Computed values

r²SCAN+U with independent particles and HSE06's gap, at long wavelengths run on rhombohedral iron vanadium oxide FeVO3 (space group No. 148), gap: HSE06, wavelength: 589, thickness: 500 finished: zero-frequency IPA refractive index n(0) = 2.60, long-wavelength birefringence in the independent-particle approximation = 0.115
r²SCAN run on Lu3Pt4Al7 (space group Immm) finished: net spin moment = 0.00 μ_B/atom
PBE run on Er2YO4I (space group Cmcm) finished: ΔHf = -3.25 eV per atom
r²SCAN run on EuNbO4 (space group R-3m) (remark: the magnetic order is undecided) finished: largest atomic magnetic moment = 5.98 Bohr magnetons, volume magnetization μ0M = 1.00 T, ferromagnetic stabilization energy relative to the lowest competing magnetic order = 0.0 meV per magnetic atom
r²SCAN run on trigonal barium europium silicide BaEuSi4 (space group No. 164) finished: shear modulus = 43 GPa, Young's modulus = 103 GPa
r²SCAN run on orthorhombic Mo2NH (space group No. 74) finished: volume per atom = 9.4 Å³/atom
PBE run on CsGeF5 (space group Fmm2) finished: ΔHf = -2.60 eV per atom
r²SCAN run on tetragonal potassium barium silver oxide KBaAg2O4 (space group No. 123) finished: volume per atom = 16.0 Å³/atom
PBE run on rhombohedral potassium iridium sulfide KIrS2 (space group No. 166) finished: volume per atom = 20.4 Å³/atom
rev-vdW-DF2 run on rhombohedral copper tin fluoride CuSnF3 (space group No. 160) finished: volume per atom = 14.7 Å³/atom
r²SCAN+U+rVV10 run on CsCoWCl6 (space group Pmma) finished: largest atomic magnetic moment = 2.67 Bohr magnetons, volume magnetization μ0M = 0.00 T, ferromagnetic stabilization energy relative to the lowest competing magnetic order = -193 meV per magnetic atom
r²SCAN run on Sr2CoO3F (space group C2221) finished: ΔHf = -2.69 eV per atom
DD-r²SCANH with spin-orbit coupling run on trigonal calcium palladium iodide Ca2PdI2 (space group No. 164) finished: energy by which the lowest direct gap exceeds the band gap with the DD-r2SCANH functional = 0.09 eV
r²SCAN+U run on monoclinic Na2Ni3(PO4)2(OH)2 (space group No. 12) finished: ΔHf = -1.94 eV per atom
HSE06 run on Ca2VO4 (space group P42/ncm) finished: volume per atom = 12.1 Å³/atom
PBE run on hexagonal Gd-Mg-Pd compound GdMgPd (space group No. 189) finished: ΔHf = -0.67 eV per atom
r²SCAN run on Ge (space group Ia-3) finished: net spin moment = 0.00 μ_B/atom
r²SCAN+rVV10 run on tetragonal Cs2AgAsCl6 (space group No. 99) finished: net spin moment = 0.00 μ_B/atom
PBE run on hexagonal yttrium iridium aluminum silicide Y3IrAl3Si2 (space group No. 189) finished: volume per atom = 19.4 Å³/atom
r²SCAN run on spinel iron thiochromite finished: volume per atom = 17.6 Å³/atom [measured: volume 17.85 Å³/atom (diffraction)]
PBE run on orthorhombic Cu3BS3 (space group No. 36) finished: computed band gap = 0.81 eV
r²SCAN run on orthorhombic lithium iron vanadium oxide LiFeVO4 (space group No. 74) finished: ΔHf = -2.24 eV per atom
r²SCAN+rVV10 run on Na2PdP2 (space group P21/c) finished: ΔHf = -0.57 eV per atom
r²SCAN run on hexagonal yttrium magnesium silicide YMgSi (space group No. 189) finished: shear modulus = 53 GPa, Young's modulus = 128 GPa